DFT results

At the MACE-MPA-0 (machine-learned potential) level, Nb₂WGe₂Si₄ (space group No. 12) (ε_[001] = +3%, uniaxial) shows a mean atomic volume of 15 Å³ per atom. At the PET-OMat-S (machine-learned potential) level, Cu3Pb (space group Pmmn) (remark: doubtful: it relaxed to a cell whose proportions differ from the given one's by over 8%) shows a mean atomic volume of 16 Å³ per atom. At the DFT (r2SCAN) level, FeSbSe (space group No. 14) shows a mean atomic volume of 18 Å³ per atom. According to SevenNet-l3i5+D3(BJ) (machine-learned potential), Cs3GaF6 (space group I4/mmm) has a mean atomic volume of 22 Å³ per atom. As measured, Cs3GaF6 (Fm-3m) has a volume of 21.08 Å³/atom (diffraction). At the DFT (r2SCAN) level, WC-type ruthenium monoboride shows a mean atomic volume of 10 Å³ per atom. According to AM05, Heusler AlFeNi₂ has a mean atomic volume of 11 Å³ per atom. According to r2SCAN+SOC, MoTa₃C₄ (space group No. 166) has a mean atomic volume of 11 Å³ per atom. At the DFT (PBEsol) level, GaNiHf (space group No. 189) (ε_[0001] = +1%, uniaxial) shows a mean atomic volume of 15 Å³ per atom. According to HSE06+D3(BJ), δ-Sb₂Te (ε_[112̄0] = +1.5%, uniaxial) has a mean atomic volume of 30 Å³ per atom. According to DFT (LDA), In₅Au₃Cu₃Pd (space group No. 156) has a mean atomic volume of 19 Å³ per atom. According to DFT (LDA), InGaN2 (space group R-3m) has a mean atomic volume of 11 Å³ per atom. At the MACE-MPA-0 (machine-learned potential) level, LiYBaSe₃ (space group No. 63) shows a mean atomic volume of 27 Å³ per atom. At the DFT (PBEsol) level, Sc₂CoO (space group No. 166) shows a mean atomic volume of 13 Å³ per atom. According to PET-OMat-S (machine-learned potential), NiCo₂Mo₃Si₃ (space group No. 156) (ε_[11̄00] = +2%, uniaxial) has a mean atomic volume of 14 Å³ per atom. According to DFT (PBEsol), LiNaCsSb (space group No. 11) has a mean atomic volume of 37 Å³ per atom. At the DFT (r2SCAN) level, Bi₂Ru (space group No. 12) shows a mean atomic volume of 26 Å³ per atom. According to rVV10, CH₅NSe₂ (space group No. 7) (under 4 GPa pressure) has a mean atomic volume of 12 Å³ per atom. According to GFN1-xTB (tight binding), CoRu₇ (space group No. 225) (biaxially strained by +1.6% in the (001) plane) has a mean atomic volume of 14 Å³ per atom. At the DFT (r2SCAN) level, Zr4PbSiN2 (space group P2/m) shows a mean atomic volume of 17 Å³ per atom. At the DFT (PBEsol) level, Al₃InP₂SbAs (space group No. 8) shows a mean atomic volume of 24 Å³ per atom. According to GAM, PdMnYGe₂ (space group No. 119) has a mean atomic volume of 19 Å³ per atom. At the r2SCAN+D3(BJ)-ATM level, C10H8Br2Cl2N2Pd (space group P-1) (at 2 GPa) shows a mean atomic volume of 12 Å³ per atom. In experiments on C10H8Br2Cl2N2Pd (P-1) at ambient pressure, the volume is 14.00 Å³/atom (150 K, diffraction). At the PET-OMat-S (machine-learned potential) level, Pt₃Rh (space group No. 221) shows a mean atomic volume of 15 Å³ per atom. According to MACE-MPA-0+D3(BJ) (machine-learned potential), Ag₂Cs₄AsP (space group No. 38) has a mean atomic volume of 34 Å³ per atom. At the hybrid DFT (HSE06) level, Al₂Mg₃S₅Se (space group No. 146) shows a mean atomic volume of 24 Å³ per atom. At the DFT (PBEsol) level, Ni₇Pt₂Mn₂ (space group No. 12) shows a mean atomic volume of 12 Å³ per atom. At the DFT (PBEsol) level, CdRuNi2C (space group P4/mmm) shows a mean atomic volume of 12 Å³ per atom. At the DFT (PBEsol) level, NiAs-type beryllium telluride shows a mean atomic volume of 19 Å³ per atom. At the DFT (PBEsol) level, Pt₃Fe₅ (space group No. 119) (under 1.5 GPa pressure) shows a mean atomic volume of 13 Å³ per atom. According to DFT (r2SCAN), WMoV₉ (space group No. 8) (under 3 GPa pressure) has a mean atomic volume of 14 Å³ per atom. According to PET-OMat-S (machine-learned potential), Zn₃Sc₂Hf (space group No. 123) has a mean atomic volume of 19 Å³ per atom. According to DFT (PBEsol), Pd6NiBi (space group P4/mmm) (-1% uniaxial strain along [001]) has a mean atomic volume of 15 Å³ per atom.